r2SCAN run on Au3In3Sb (R-3), (0001) surface, 11.2 Å film finished: E_vac − EF = 4.26 eV
r²SCAN+D4 run on HgZn₂Te₃ (Cm), neutral tellurium monovacancy (VTe) (site 4 of 6), 36-atom cell finished: calculated largest Eg near the Fermi energy = 1.277 eV, calculated highest occupied to lowest unoccupied eigenvalue gap = 1.277 eV
PBEsol run on KBr₃(001) surface (P-1), 7.0 Å film finished: ionization potential (IP) = 6.04 eV
HSE06 run on La₈GeSe₄S₃ (R-3m), neutral interstitial germanium (Geᵢ), 32-atom cell finished: density of states within about 0.4 eV of the Fermi energy = 0.357 states/eV per atom
PBEsol run on InCdTiCl6 (P312) finished: cell volume per atom = 27.7 Å³ per atom
PET-OMat-S (machine-learned potential) run on NdNi₂Ge₂ (I4/mmm) finished: cell volume per atom = 16.9 Å³ per atom
r²SCAN+SOC run on Sc₄Zr(110) surface (I4/m), 5.1 Å film finished: E_vac − EF = 2.99 eV
LAK run on Cd₃Se₂Te (Fdd2), sulfur replacing selenium (SSe) (site 2 of 3), 1 in 8 finished: calculated largest Eg near the Fermi energy = 1.309 eV, calculated highest occupied to lowest unoccupied eigenvalue gap = 1.309 eV
MACE-MPA-0+D3(BJ) (machine-learned potential) run on chalcopyrite CuAlTe₂, chromium replacing aluminum (CrAl), 1 in 8 finished: ΔE_sub = 1.35 eV
HSE06 run on MgInBi (Pnma) (remark: doubtful: it includes the strain energy of another functional's geometry) finished: formation energy per atom = -0.15 eV atom⁻¹
HSE06 run on Ti₅Te₄(110) surface (I4/m), 7.1 Å film finished: E_vac − EF = 3.92 eV
MACE-MPA-0+D3(BJ) (machine-learned potential) run on LuHOSe(010) surface (P2₁/m), 3.9 Å film finished: surface energy = 0.79 J/m^2
r2SCAN run on La₆CSb₂ (Fm-3m) finished: lattice parameter a = 10.18 Å, density = 6.861 g/cm3, average nearest-neighbor distance = 2.765 Å, minimum distance between any two atoms = 2.527 Å
EAM (force field) run on Ti₃MoCu₂(110) surface (P4/mmm), 8.9 Å film finished: surface energy = 1.63 J/m^2
WC run on ZrTiSn, (001) film, about 8 Å thick (on the ordered crystal's own axes) finished: calculated E_gap = 0.00 eV
LDA run on Ca₃Pd₂Ag(110) surface (P4/mmm), 10.0 Å film (remark: doubtful: it includes the strain energy of another functional's geometry) finished: surface energy = 0.81 J/m^2
N12 run on NbVO₅(010) surface (P2₁/m), 3.7 Å film finished: ionization potential (IP) = 7.01 eV
HSE06 run on YScN₂(10-10) surface (R-3m), 3.8 Å film finished: ionization potential (IP) = 3.95 eV
r2SCAN run on BeCdHgTe₃(010) surface (Cm), 8.7 Å film finished: electron affinity = 3.65 eV
r2SCAN run on InAl3GaBP6 (Cm) finished: formation energy per atom = -0.43 eV atom⁻¹
SevenNet-0 (machine-learned potential) run on YScSn (P4/nmm) (remark: without LO-TO splitting) finished: maximum zone-center phonon frequency (no LO-TO splitting) = 171 1/cm
r²SCAN+SOC run on YAu₈Al₂ (C2/m), zirconium replacing yttrium (ZrY), 1 in 4 finished: density of states within about 0.4 eV of the Fermi energy = 0.284 states/eV per atom
LDA run on Mg₃Cd₃Zn₂Se₈ (P-4), mercury replacing cadmium (HgCd) (site 2 of 2), 1 in 6 (remark: doubtful: it includes the strain energy of another functional's geometry) finished: ΔE_sub = 0.70 eV
r2SCAN run on Hf₃ZrBi₂As₂(11-20) surface (P3m1), 7.8 Å film finished: density of states within about 0.2 eV of the Fermi energy = 0.655 states/eV per atom
r2SCAN run on ScCuOS(11-20) surface (R-3m), 9.0 Å film finished: ionization potential (IP) = 4.96 eV
PBEsol run on Au₃Cu(100) surface (I4/mmm), 7.9 Å film finished: E_vac − EF = 5.00 eV
r²SCAN-L run on alpha-cristobalite SiO₂ finished: cell volume per atom = 13.8 Å³ per atom [measured: volume = 14.40 Å³/atom (338 K, diffraction)]
HSEsol run on NbCo3, (0001) film, about 14 Å thick, with Ir for the outermost Co finished: E_vac − EF = 5.66 eV
HSE06 run on La₂Au₄Ag₃(001) surface (Fmmm), 21.7 Å film (remark: doubtful: it includes the strain energy of another functional's geometry) finished: surface energy = 0.82 J/m^2
EV93 run on CoNiCuSi (F-43m), manganese replacing cobalt (MnCo), 1 in 8 finished: density of states within about 0.4 eV of the Fermi energy = 0.631 states/eV per atom
r2SCAN run on Ca₂Hf₃O₈ (C2/m) finished: lattice parameter a = 11.30 Å, cell parameter along the b axis = 6.431 Å, c = 5.367 Å, density = 6.779 g/cm3, average nearest-neighbor distance = 2.099 Å, conventional-cell β = 111.0 deg
LDA run on Sc₅Ru₄In (P4/mmm) finished: density of states within about 0.2 eV of the Fermi energy = 0.655 states/eV per atom